Compound  Symmetry  Case  Functional  Result  measured
ordered Al0.5In0.5P0.5As0.5  R3m  +0.8% equibiaxial strain in (11-20)  DFT (PBE)  lattice constant a 4.155 Å; c-axis length 20.36 Å; volumetric mass density 4.079 g/cc; average distance from each atom to its closest neighbor 2.461 Å; minimum distance from In to its nearest neighbors 2.561 Å; d_max from In to its first coordination shell 2.686 Å  -
HfZr3O8  Pmm2  -0.8% biaxial strain in the (100) plane  DFT (PBE)  lattice constant a 3.640 Å; unit cell dimension b 7.175 Å; c-axis length 5.236 Å; volumetric mass density 7.044 g/cc; average distance from each atom to its closest neighbor 2.074 Å; minimum distance from Hf to its nearest neighbors 2.068 Å  -
TaNb2WO8  P-1  -3% uniaxial strain parallel to [010]  r2SCAN meta-GGA  lattice constant a 4.990 Å; unit cell dimension b 5.485 Å; c-axis length 5.696 Å; volumetric mass density 8.241 g/cc; average distance from each atom to its closest neighbor 1.994 Å; minimum distance from O to its nearest neighbors 1.960 Å  -
K2TaNbSe6  Fm-3m  at 4 GPa  r2SCAN meta-GGA  lattice constant a 10.01 Å; volumetric mass density 5.469 g/cc; average distance from each atom to its closest neighbor 2.706 Å  -
CoNiGe2  Pmn2_1  -  r2SCAN meta-GGA  lattice constant a 3.381 Å; unit cell dimension b 5.222 Å; c-axis length 5.914 Å; volumetric mass density 8.361 g/cc; average distance from each atom to its closest neighbor 2.317 Å; minimum distance from Co to its nearest neighbors 2.330 Å  -
L11 PtPd  -  at 3 GPa  DFT (PBEsol)  lattice constant a 2.740 Å; c-axis length 13.48 Å; volumetric mass density 17.14 g/cc; average distance from each atom to its closest neighbor 2.740 Å; mean Pt-site bond distance (CN = 12) 2.744 Å  -
NiPt  P-3m1  -  DFT (PBEsol)  lattice constant a 2.669 Å; c-axis length 8.488 Å; volumetric mass density 16.09 g/cc; average distance from each atom to its closest neighbor 2.510 Å  -
ordered Cd0.5Hg0.5S0.5Se0.5  R3m  -  DFT (PBE)  lattice constant a 4.305 Å; c-axis length 21.14 Å; volumetric mass density 6.226 g/cc; average distance from each atom to its closest neighbor 2.618 Å  -
ordered Ge0.25Si0.75O2  P3  -0.5% equibiaxial strain in (0001)  r2SCAN meta-GGA  lattice constant a 5.040 Å; c-axis length 8.736 Å; volumetric mass density 2.462 g/cc; average distance from each atom to its closest neighbor 1.618 Å; minimum distance from O to its nearest neighbors 1.602 Å; d_max from O to its first coordination shell 1.733 Å  -
ordered Si0.1Ge0.9  Imm2  -1% equibiaxial strain in (100)  DFT (PBEsol)  lattice constant a 4.030 Å; unit cell dimension b 19.81 Å; c-axis length 5.592 Å; volumetric mass density 5.072 g/cc; average distance from each atom to its closest neighbor 2.424 Å; minimum distance from Si to its nearest neighbors 2.392 Å  -
YFe2Si2  I4/mmm  +1% equibiaxial strain in (001)  DFT (PBEsol)  lattice constant a 3.958 Å; c-axis length 9.396 Å; volumetric mass density 5.793 g/cc; average distance from each atom to its closest neighbor 2.420 Å; minimum distance from Fe to its nearest neighbors 2.258 Å; d_max from Fe to its first coordination shell 2.258 Å  unstrained YFe2Si2 (ThCr2Si2 type, I4/mmm): a = 3.907, c = 9.927 Å
LuScSi2O7  C2  +3.6% equibiaxial strain in (100)  DFT (PBEsol)  lattice constant a 6.452 Å; unit cell dimension b 8.940 Å; c-axis length 4.869 Å; volumetric mass density 4.720 g/cc; average distance from each atom to its closest neighbor 1.740 Å; minimum distance from Sc to its nearest neighbors 2.123 Å  -
BaMnCu9P4  C2/m  -  DFT (PBE)  lattice constant a 23.56 Å; unit cell dimension b 3.853 Å; c-axis length 9.752 Å; conventional-cell β 94.80 deg  -
Ni3Ag2CuSn2  Pm  +1% equibiaxial strain in (010)  DFT (PBEsol)  lattice constant a 5.381 Å; unit cell dimension b 4.250 Å; c-axis length 5.454 Å; volumetric mass density 9.836 g/cc; average distance from each atom to its closest neighbor 2.574 Å; minimum distance from Cu to its nearest neighbors 2.587 Å  -
graphite (C)  P6_3/mmc  +1% equibiaxial strain in (0001)  r2SCAN+rVV10  lattice constant a 2.480 Å; c-axis length 6.680 Å; volumetric mass density 2.242 g/cc; average distance from each atom to its closest neighbor 1.432 Å; minimum distance from C to its nearest neighbors 1.432 Å; d_max from C to its first coordination shell 1.432 Å  unstrained C (hexagonal graphite, P63/mmc): a = 2.463, c = 6.712 Å (x-ray diffraction); unstrained C (lonsdaleite, P63/mmc): density 3.51 g/cm³
ordered GeS0.125Se0.875  Pm  -3% equibiaxial strain in (001)  rev-vdW-DF2  lattice constant a 8.482 Å; unit cell dimension b 3.750 Å; c-axis length 11.05 Å; volumetric mass density 5.510 g/cc; average distance from each atom to its closest neighbor 2.555 Å; minimum distance from Ge to its nearest neighbors 2.452 Å  -
ordered WSe0.5Te1.5  -  atomically thin sheet  DFT (PBEsol)  lattice constant a 3.439 Å; unit cell dimension b 5.949 Å; average distance from each atom to its closest neighbor 2.620 Å; thickness between the outermost atoms 3.701 Å  -
ZnSiN2  P-6m2  -  PBE+D3(BJ)  lattice constant a 3.142 Å; c-axis length 5.388 Å; volumetric mass density 4.379 g/cc; average distance from each atom to its closest neighbor 1.814 Å  -
TiPt3Si4  Pm  -1.5% equibiaxial strain in (001)  DFT (PBE)  lattice constant a 5.502 Å; unit cell dimension b 3.521 Å; c-axis length 6.322 Å; volumetric mass density 10.11 g/cc; average distance from each atom to its closest neighbor 2.458 Å; minimum distance from Pt to its nearest neighbors 2.414 Å  -
La2BiSb3  Aem2  -1% biaxial strain in the (001) plane  DFT (PBEsol)  lattice constant a 17.80 Å; unit cell dimension b 6.319 Å; c-axis length 6.305 Å; volumetric mass density 7.982 g/cc; average distance from each atom to its closest neighbor 3.107 Å; minimum distance from La to its nearest neighbors 3.226 Å  -
Ge6Si5C  P3m1  -  DFT (PBEsol)  lattice constant a 3.801 Å; c-axis length 18.96 Å; volumetric mass density 4.118 g/cc; average distance from each atom to its closest neighbor 2.296 Å; minimum distance from Si to its nearest neighbors 2.246 Å; d_max from Si to its first coordination shell 2.412 Å  -
ordered K0.5Li0.5NbO3  R3m  -  r2SCAN meta-GGA  lattice constant a 5.759 Å; volumetric mass density 3.500 g/cc; average distance from each atom to its closest neighbor 1.926 Å  -
ordered Ni2Sn0.5Ge0.5O4  F-43m  -  PBE+U  lattice constant a 8.479 Å  -
GeSiO4  C2  -1% biaxial strain in the (001) plane  DFT (PBEsol)  lattice constant a 4.931 Å; unit cell dimension b 8.800 Å; c-axis length 8.480 Å; volumetric mass density 2.974 g/cc; average distance from each atom to its closest neighbor 1.649 Å; minimum distance from Si to its nearest neighbors 1.610 Å  -
BiNbBr8  C2/m  +1.5% equibiaxial strain in (001)  PBE+D3(BJ)  lattice constant a 12.26 Å; unit cell dimension b 8.160 Å; c-axis length 8.864 Å; volumetric mass density 4.768 g/cc; average distance from each atom to its closest neighbor 2.603 Å; minimum distance from Bi to its nearest neighbors 2.752 Å  -
ordered TiTe0.25S0.75  P-6m2  -  r2SCAN meta-GGA  lattice constant a 3.369 Å; c-axis length 13.30 Å; volumetric mass density 5.272 g/cc; average distance from each atom to its closest neighbor 2.520 Å; minimum distance from Ti to its nearest neighbors 2.473 Å; d_max from Ti to its first coordination shell 2.774 Å  -
HgPbSTe  R3m  -  DFT-LDA  lattice constant a 4.223 Å; c-axis length 25.25 Å; volumetric mass density 7.248 g/cc; average distance from each atom to its closest neighbor 2.733 Å  -
clinopyroxene CaMnGe2O6  -  -  PBE+U  lattice constant a 10.40 Å; unit cell dimension b 9.272 Å; c-axis length 5.524 Å; conventional-cell β 104.0 deg  a = 10.279, b = 9.176, c = 5.471 Å (clinopyroxene, monoclinic C2/c, on the paper's own axes)
LiNbO2  P6_3/mmc  at 3 GPa  r2SCAN meta-GGA  lattice constant a 2.891 Å; c-axis length 10.34 Å; volumetric mass density 5.854 g/cc; average distance from each atom to its closest neighbor 2.101 Å; minimum distance from Li to its nearest neighbors 2.092 Å; d_max from Li to its first coordination shell 2.092 Å  LiNbO2 (P63/mmc) at ambient pressure: a = 2.9, c = 10.46 Å (experimental value quoted from earlier work)
ordered ScGa0.5Al0.5O3  P-6m2  at 8 GPa  DFT-LDA  lattice constant a 3.191 Å; c-axis length 11.35 Å; volumetric mass density 4.690 g/cc; average distance from each atom to its closest neighbor 1.898 Å; minimum distance from O to its nearest neighbors 1.818 Å; d_max from O to its first coordination shell 2.083 Å  -
Mn3IrN  P-4m2  -  DFT (PBE)  lattice constant a 3.865 Å; c-axis length 3.858 Å; volumetric mass density 10.69 g/cc; average distance from each atom to its closest neighbor 2.076 Å  -
TaWSi4  C2/m  -  DFT (PBE)  lattice constant a 8.652 Å; unit cell dimension b 3.256 Å; c-axis length 6.516 Å; volumetric mass density 9.313 g/cc; average distance from each atom to its closest neighbor 2.649 Å; conventional-cell β 112.0 deg  -